With WC, we obtain for MnRhAs (P-62m, no. 189) a near-Fermi-level density of states (DOS, window half-width ≈ 0.4 eV) of 0.526 states/eV per atom, a spin polarisation in the vicinity of the Fermi level of -53.79 % and a maximum atom-resolved spin moment of 3.312 μ_B. In experiments on it, the ordered moment is 3.55 μB (hexagonal Fe2P-type, for Mn, 6 K, neutron diffraction).
Calculations on LiCu<sub>2</sub>P<sub>2</sub> (I4/mmm, no. 139) with AM05 yield a near-Fermi-level density of states (DOS, window half-width ≈ 0.4 eV) of 0.202 states/eV per atom.
With DFT-PBEsol, we obtain for N substituting for C (next to 3 Si and 1 Sn) in Sn2Si3C4Ge (P3m1) (1 in 16) a near-Fermi-level density of states (DOS, window half-width ≈ 0.4 eV) of 0.133 states/eV per atom.
With DFT-r2SCAN, we obtain for a tungsten-for-tantalum substitution (next to 3 Ag, 3 Cu and 6 Ta) in Ta<sub>2</sub>AgCu<sub>3</sub> (P3m1, no. 156) (25% W doping) a cell length a of 2.757 Å, a unit-cell parameter c of 13.52 Å, an average distance from the dopant site to its 12 nearest neighbors of 2.797 Å and a relative change in volume per atom of -1.554 %.
With DFT (LDA), we obtain for the (11-20) facet of wurtzite gallium monophosphide (slab thickness = 7.6 Å) an electron affinity (EA) of 4.1 eV. In the lab, GaP (F-43m) shows an electron affinity of 4 eV (300 K).
With PBE+D3(BJ), we obtain for a freestanding sheet of rhombohedral bismuth(III) iodide (layer count 1) an E<sub>f</sub> of -0.7 eV/atom.
Calculations on a freestanding sheet of 3R-tungsten(IV) sulfide (3 ML) with PBE+D3(BJ) (remark: doubtful) yield an electron affinity (EA) of 3.9 eV.
With revPBE, we obtain for the (111) facet of bcc elemental iron (Im-3m, no. 229) (slab thickness = 14.6 Å) a magnetization M of 2.2 μB per atom.
With DFT-PBE, we obtain for a neutral Ge vacancy (site 1 of 3) in SnGe3Si2N8 (Pm) (28-atom cell) a net μ<sub>spin</sub> per cell of 4 μ_B.
Calculations on SiGeO4 (P1) with r2SCAN+D3(BJ)-ATM yield a calculated VBM–CBM gap of 5.2 eV.
Calculations on a neutral interstitial lithium atom in zinc-blende ZnSe (simulation box of 32 atoms) with DFT-PBE yield a calculated widest band gap in the vicinity of the Fermi level of 1.132 eV and a calculated ε(lowest unoccupied) − ε(highest occupied) of 0.000 eV. When undoped ZnSe (F-43m) is measured, the band gap is 2.82 eV.
Calculations on ordered Al<sub>0.25</sub>In<sub>1.75</sub>O<sub>3</sub> (P1, no. 1) with MACE-MPA-0+D3(BJ) (machine-learned potential) yield a K<sub>0</sub> of 168 GPa.
With WC, we obtain for the (010) facet of PbCd<sub>4</sub>S<sub>5</sub> (C2/m, no. 12) (slab thickness = 7.8 Å) a VBM depth below vacuum of 4.9 eV.
Calculations on GaB<sub>2</sub>As<sub>3</sub> (Cmc2<sub>1</sub>, no. 36) with MACE-MPA-0 (machine-learned potential) yield a mean atomic volume of 17 Å³ per atom.
With DFT-r2SCAN, we obtain for Co<sub>2</sub>NiRhAg<sub>4</sub>Cu<sub>8</sub> (P4mm, no. 99) a magnetization M of 0.2 μB per atom.
With WC, we obtain for the (001) surface of LiAlO2 (P41212) (4.7 Å film) (remark: doubtful: it includes the strain energy of another functional's geometry) a surface energy per unit area of 1.6 J/m².
With r2SCAN+D3(BJ), we obtain for a sheet of Bi3SbS2Te4 (Cm) (2 layers) a calculated direct band gap of 0.742 eV.
Calculations on the (0001) facet of low quartz (silicon(IV) oxide) (slab thickness = 9.2 Å) with HSE06@PBE yield an electron affinity (EA) of 4.3 eV. Experimentally, SiO2 (amorphous) has an electron affinity of 0.9 eV (300 K, approximate).
Calculations on ordered InSe<sub>0.5</sub>S<sub>0.5</sub> (P6<sub>3</sub>mc, no. 186) with PBEsol+D3(BJ) yield an electron effective mass m* of 0.09 m0.
Calculations on a neutral interstitial oxygen atom in WTaTe<sub>4</sub> (P-6m2, no. 187) (vs. pure elements, 24 atoms/cell) with r2SCAN+rVV10 (remark: doubtful: it includes the strain energy of another functional's geometry) yield a formation energy of -2.3 eV.
With DFT-PBE, we obtain for the (11-20) surface of HfSiC2 (P3m1) (5.0 Å film) an average nearest-neighbour interatomic distance of 1.949 Å, a slab thickness between the outermost nuclei of 3.638 Å and a separation of the closest pair of atoms of 1.800 Å.
Calculations on ordered Hg<sub>0.5</sub>Cd<sub>0.5</sub>Te (Fdd2, no. 43) with PBEsol+D3(BJ) (remark: doubtful: so small a gap may close between the k-points) yield a calculated VBM–CBM gap of 0.0 eV.
With DFT-PBE, we obtain for Ga3AsSb2 (P3m1) a cell length a of 4.293 Å, a unit-cell parameter c of 10.51 Å, a ρ of 5.223 g/cm^3, an average nearest-neighbour interatomic distance of 2.591 Å and a separation of the closest pair of atoms of 2.501 Å.
Calculations on a freestanding sheet of ordered Bi<sub>2</sub>S<sub>1.5</sub>Te<sub>1.5</sub> (C2/m, no. 12) (layer count 1) with PBE+D3(BJ) yield a VBM depth below vacuum of 5.4 eV.
With revTPSS, we obtain for NbMoV<sub>8</sub>Si<sub>6</sub> (I-42m, no. 121) (remark: doubtful: it includes the strain energy of another functional's geometry) an E<sub>f</sub> of -0.6 eV/atom.
With DFT-PBE, we obtain for neutral sulfur on the phosphorus site (site 2 of 2) in SnPS<sub>3</sub> (Pc, no. 7) (vs. pure elements, 40 atoms/cell) a formation energy of 2.7 eV.
With DFT-PBEsol, we obtain for ordered TaAs<sub>0.5</sub>P<sub>0.5</sub> (Imm2, no. 44) a lowest optical phonon frequency at Γ (imaginary shown as negative) of 130.9 cm⁻¹.
Calculations on the (010) facet of ordered Sc<sub>0.5</sub>In<sub>0.5</sub>N (Pmmn, no. 59) (slab thickness = 4.6 Å) with DFT-PBE yield a surface energy per unit area of 0.9 J/m².
With MACE-MPA-0 (machine-learned potential), we obtain for In4PAs3 (Pm) a K<sub>0</sub> of 56 GPa.
Calculations on a neutral N vacancy (site 1 of 4) in SiGe3N4O2 (P1) (30-atom cell) with DFT-PBEsol (remark: doubtful) yield a calculated ε(lowest unoccupied) − ε(highest occupied) of 0.309 eV.
Calculations on a sheet of CuSe (P4/nmm) (2 layers) with DFT (LDA) yield an E<sub>vac</sub> − E<sub>F</sub> of 5.7 eV.
With DFT-PBEsol, we obtain for MgTa<sub>2</sub>O<sub>6</sub> (magnesium ditantalate) (Amm2, no. 38) (remark: doubtful) a mean Ta NN distance of 1.768 Å.